AlVAs2Br2 (I-4m2), +1% biaxial strain in the (001) plane
functional: PBEsol
remark: doubtful
electronic DOS in a window of about ±0.2 eV centered on the Fermi energy: 0.982 states/eV per atom
ΔE vs. the undeformed cell: 2.261 meV per atom
average in-plane normal stress (+ tensile, − compressive): 1.470 GPa

hexagonal cadmium(II) telluride (P6<sub>3</sub>mc, No. 186)
functional: PET-OMAD-S (machine-learned potential)
volume: 34.3 Å³/atom
experiment: CdTe (F-43m): volume 34.01 Å³/atom (diffraction)

B1 Ga1 N1 Sb1 (Pmm2, No. 25), at 6 GPa
functional: rev-vdW-DF2
electronic DOS in a window of about ±0.2 eV centered on the Fermi energy: 0.245 states/eV per atom

HfS<sub>2</sub> (hafnium(IV) sulfide) (P6<sub>3</sub>mc, No. 186)
functional: PBE+D3(BJ)
remark: doubtful
volume: 21.8 Å³/atom

wurtzite cadmium monosulfide (P6<sub>3</sub>mc, No. 186), -1% biaxial strain in the (0001) plane
functional: PBEsol
remark: doubtful
relative permittivity ε<sub>r</sub> (electronic contribution, averaged over directions): 6.278
zero-frequency electronic refractive index (directional average): 2.506
experiment: unstrained CdS (P63mc): refractive index 2.5 (average index); unstrained CdS (wurtzite, P63mc): electronic permittivity 5.4

Eu1 Sr1 (Cmmm, No. 65)
functional: PBE
electronic DOS in a window of about ±0.4 eV centered on the Fermi energy: 2.132 states/eV per atom
largest on-site spin moment: 6.929 Bohr magnetons

Lu1 O3 Sc1 (P3m1, No. 156)
functional: PBEsol
volume: 11.7 Å³/atom

Co1 Fe6 Ni1 (Amm2, No. 38), -0.5% biaxial strain in the (001) plane
functional: PBEsol
largest Ni–ligand distance in the first coordination shell: 2.467 angstrom
out-of-plane strain normal to (001): 0.372 %